Calculations on orthorhombic Ga3AsSb2 (Imm2, #44) (-2.4% strain applied along the [100] axis) with PBE yield a lowest optical phonon at the zone centre (negative if imaginary) of 53.51 cm⁻¹.

With PBE, we obtain for orthorhombic HfSnS4 (Cmmm, #65) (under 1 GPa pressure) a volume of 23.1 Å³/atom.

With PBE, we obtain for delta-Al3Ni2 a volume of 13.9 Å³/atom.

When Ni (Fm-3m) is measured, the C12 is 150.8 GPa (fcc, 0 K), the C44 is 122 GPa (single crystal, 298 K, zero magnetic field), the ordered moment is 0.6 μB (fcc, for Ni, 0 K, neutron diffraction), the Poisson's ratio is 0.3 (fcc), the longitudinal speed of sound is 5600 m/s (298 K) and the transverse speed of sound is 3.15 km/s. Calculations on Ni (Fm-3m) with optB86b-vdW yield an elastic constant C12 of 170.1 GPa, an elastic constant C44 of 136.4 GPa, a largest spin moment on one atom of 0.645 μB, a Poisson's ratio (Hill average) of 0.298, a longitudinal speed of sound in a polycrystal of 6.106 km/s and a transverse speed of sound in a polycrystal of 3.278 km/s.

Calculations on monoclinic Ba2SrTi3O9 (Cm, #8) (-0.5% equibiaxial strain in (001)) with r2SCAN yield a volume of 12.5 Å³/atom.

With r2SCAN, we obtain for LaSn2NbO6 (P4/mmm) (on the lattice of LaPb2NbO6) (remark: doubtful: the gap is so narrow that the bands may be crossed or inverted) a calculated band gap of 0.13 eV.

With PET-OMat-S (machine-learned potential), we obtain for an ultrathin sheet of ZrSeTe a mean in-plane Young's modulus of the sheet of 44.36 N/m.

With PET-OMAD-S (machine-learned potential), we obtain for monoclinic HfSi7C8 (Pm, #6) a lowest optical phonon at the zone centre (negative if imaginary) of 88.54 cm⁻¹.

Calculations on tetragonal PbSrSn2O6 (P4/mmm, #123) with PBE (remark: without LO-TO splitting) yield a highest zone-center phonon frequency of 703 cm-1.

Calculations on InAl3C3 (P-6m2) (-1.5% uniaxial strain along [1-100]) with MACE-MPA-0 (machine-learned potential) yield an energy relative to the unstrained cell of 1.684 meV/atom and a uniaxial stress, positive in tension of -2.588 GPa.

Calculations on InGaO3 (Cm) (+1% uniaxial strain along [010]) with PBEsol yield a lattice constant a of 12.16 Å, a lattice constant b of 3.208 Å, a lattice constant c of 6.412 Å, a density of 6.428 g/cm³, a mean distance to the nearest neighbour of 1.956 Å and a shortest distance from Ga to its first shell of neighbours of 1.879 Å.

Calculations on tetragonal HgIn2Se4 (I-4, #82) with PBE yield a formation energy of -0.56 eV/atom.

When unstrained GeFe2O4 (Fd-3m) is measured, the ordered moment is 4.05 μB (for Fe, 1.8 K, neutron powder diffraction). Calculations on GeFe2O4 (Fd-3m) (+2.4% biaxial strain in the (110) plane) with PW91 yield a density of states within about 0.4 eV of the Fermi level of 0.464 states/eV per atom, a spin polarisation near the Fermi level of -98.80 % and a largest spin moment on one atom of 3.638 μB.

Calculations on an ultrathin sheet of ordered W0.5Mo0.5S2 (uniaxial ΔL/L0 = +2% along the in-plane direction orthogonal to a shortest lattice vector) with PBE yield an ionization energy of 5.72 eV.

With PET-MAD-S 1.6 (machine-learned potential), we obtain for monoclinic ordered AlSb0.25P0.25As0.5 (Pm, #6) (+0.75% strain applied along the [001] axis) (remark: without LO-TO splitting) a highest zone-center phonon frequency of 394 cm-1.

In the lab, unstrained MgO (Fm-3m) shows a refractive index of 1.74 (mean index). In the lab, unstrained MgO (rocksalt, Fm-3m) shows an electronic permittivity of 2.94. With PBEsol, we obtain for B4 MgO (under +4.5% shear between [11-20] and [1-100]) a lowest optical phonon at the zone centre (negative if imaginary) of 185.4 cm⁻¹, a mean electronic relative permittivity of 3.015 and a long-wavelength refractive index (mean over directions) of 1.736.